DFT results

rev-vdW-DF2 predicts that CaMg14Ta (P-6m2) (remark: doubtful: it includes the strain energy of another functional's geometry) has an enthalpy of formation of 0.1 eV/atom.
DFT (PBE) predicts that 2H-ZnS ((0001) plane strained biaxially by +2%) has an elastic strain energy of 6.345 meV atom⁻¹ and a mean in-plane normal stress in the tension-positive convention of 2.807 GPa.
DFT (PBEsol) predicts that WTiN2 (P3m1) has an atomic volume of 10 Å^3/atom.
GFN1-xTB (tight binding) predicts that nevskite (BiSe) (P-3m1) (-1% biaxial strain in the (0001) plane) has an atomic volume of 27 Å^3/atom. Measurements on unstrained BiSe (Fm-3m) find a volume of 26.87 Å³/atom (diffraction).
SevenNet-0 (machine-learned potential) predicts that dolomite CaMgC2O6 (R-3) has an atomic volume of 11 Å^3/atom. Experimentally, CaMgC2O6 (R-3) has a volume of 10.67 Å³/atom (297 K, diffraction).
rev-vdW-DF2 predicts that Sn3GeO4 (Cm) has an atomic volume of 17 Å^3/atom.
PET-OMAD-S (machine-learned potential) predicts that zirconium tungsten molybdenum nitride (ZrW2MoN4) (P2/m) has a min. optical phonon freq. at Γ (imag. as negative) of -180.3 cm^-1.
PET-OMAD-S (machine-learned potential) gives magnesium platinum oxide (Mg2Pt3O8) (P63mc) a G_H of 58.34 GPa, a VRH-averaged elastic modulus E of 153.0 GPa, a stiffness matrix element C11 of 294.7 GPa, a stiffness matrix element C12 of 133.3 GPa, a stiffness matrix element C13 of 87.13 GPa and a stiffness matrix element C33 of 134.1 GPa.
Stillinger-Weber (force field) predicts that cadmium zinc telluride (Cd2ZnTe3) (I-4m2) has an atomic volume of 32 Å^3/atom.
rev-vdW-DF2 gives GaBS2 (P-6m2) ((0001) plane strained biaxially by +2.4%) a strain along the (0001) plane normal of -0.797 %.
PBE+D3(BJ) predicts that ZnNSe3 (C2/m) (pressurized to 4.5 GPa) has a longest Zn bond length in the first coordination shell of 2.592 Å and a relative volume change of -8.740 %.
DFT (PBE) predicts that MnPtAlSn intermetallic (F-43m) has an atomic volume of 17 Å^3/atom.
r2SCAN meta-GGA gives ScTaFe2 intermetallic (Fm-3m) (lattice fixed to that of TiTaFe2) a magnetic moment of 0.0 μB per atom.
DFT-LDA gives TiSi3O8 (P3m1) an enthalpy of formation of -3.0 eV/atom.
DFT (PBEsol) gives monoclinic InGaO3 a calculated E_g (direct) of 1.143 eV. When it is measured, the band gap is 3.3 eV (β-Ga2O3 type, approximate).
rev-vdW-DF2 predicts that CrGeTe3 (R-3) (lattice fixed to that of CrSiTe3) has a magnetic moment of 0.6 μB per atom. In the lab, CrGeTe3 (R-3) shows a net moment of 0.6 μB/atom (roughly, at 2 K, by SQUID magnetometry, on a single crystal).
DFT (PBE) predicts that AuCuSnSb (P3m1) has a ρλ figure of merit for basal-plane transport of 9.946 10⁻¹⁶ Ω m² and a c-axis resistivity–mean free path product of 13.41 10⁻¹⁶ Ω m².
r2SCAN meta-GGA gives In7AlP7As (Pm) a cell parameter a of 7.194 Å, a unit-cell edge length b of 4.153 Å, a c lattice constant of 13.78 Å, a ρ_calc of 4.598 g/cc, a mean nearest-neighbour (NN) spacing of 2.509 Å and a lattice parameter β (conventional cell) of 100.0 °.
DFT (PBEsol) gives rutile TiO2 (P42/mnm) a calculated band gap E_g of 1.8 eV. Measurements on it find a band gap of 3.0 eV (rutile, bulk).
DFT (PBE) predicts that PtFeNi6 (Cmmm) has a D(E) averaged from about 0.4 eV below to about 0.4 eV above E_F of 1.157 states/eV per atom, a spin polarization near E_F of -51.99 % and a maximum site-projected spin moment of 2.860 Bohr magnetons.
CHGNet 0.3.0+D3(BJ) (machine-learned potential) predicts that nickel bromide (NiBr2) (R-3m) ((0001) plane strained biaxially by +0.8%) has a min. optical phonon freq. at Γ (imag. as negative) of 48.34 cm^-1.
MACE-MPA-0+D3(BJ) (machine-learned potential) gives Mg3Zn5S8 (Pm) an atomic volume of 21 Å^3/atom.
DFT (PBE) predicts that Hf2WSiO8 (I-4m2) has a min. optical phonon freq. at Γ (imag. as negative) of -77.53 cm^-1.
rSCAN gives lithium platinum fluoride (LiPtF6) (R-3) ((0001) plane strained biaxially by -0.75%) a D(E) averaged from about 0.2 eV below to about 0.2 eV above E_F of 0.935 states/eV per atom, an elastic strain energy of 0.599 meV atom⁻¹ and a mean in-plane normal stress in the tension-positive convention of -0.408 GPa.
r²SCAN+rVV10 gives CoCl2 (C2/m) a calculated band gap E_g of 1.5 eV. As measured, CoCl2 (R-3m) has an optical gap of 3.35 eV (single crystal, charge-transfer absorption edge).
DFT (PBE) gives tantalum tungsten chromium nitride (Ta3W2Cr3N4) (P4mm) a cell parameter a of 3.026 Å, a c lattice constant of 15.00 Å, a ρ_calc of 13.58 g/cc, a mean nearest-neighbour (NN) spacing of 2.110 Å, a smallest first-neighbour distance of nitrogen of 1.999 Å and a longest N bond length in the first coordination shell of 2.310 Å.
DFT-LDA predicts that Y2GeSiO7 (Cm) (+3% [001] uniaxial strain, lateral dimensions fixed) has an average electron effective mass of 0.47 m_e.
SevenNet-l3i5 (machine-learned potential) predicts that BaCO3 (Pnma) has an enthalpy of formation of -2.3 eV/atom. In the lab, it shows a formation enthalpy of -1218.8 kJ/mol, or -2.5264 eV/atom (witherite, 298.15 K).
DFT (PBEsol) predicts that a freestanding sheet of molybdenum rhenium sulfide (MoReS4) (under an in-plane biaxial strain of +0.8%) has a calculated band gap E_g of 0.0 eV.
r2SCAN meta-GGA predicts that cubic perovskite CsSnBr3 ((110) plane strained biaxially by -0.5%) has a ρ_calc of 4.115 g/cc, a mean nearest-neighbour (NN) spacing of 3.153 Å, a smallest first-neighbour distance of cesium of 4.110 Å, a longest Cs bond length in the first coordination shell of 4.150 Å and a strain along the (110) plane normal of 0.458 %.
PET-OMAD-S (machine-learned potential) gives hafnium titanium oxide (Hf3TiO8) (P-4m2) an atomic volume of 11 Å^3/atom.
MACE-MPA-0 (machine-learned potential) predicts that zirconium tantalum silicide (ZrTa7Si8) (Pmmm) has an enthalpy of formation of -0.3 eV/atom.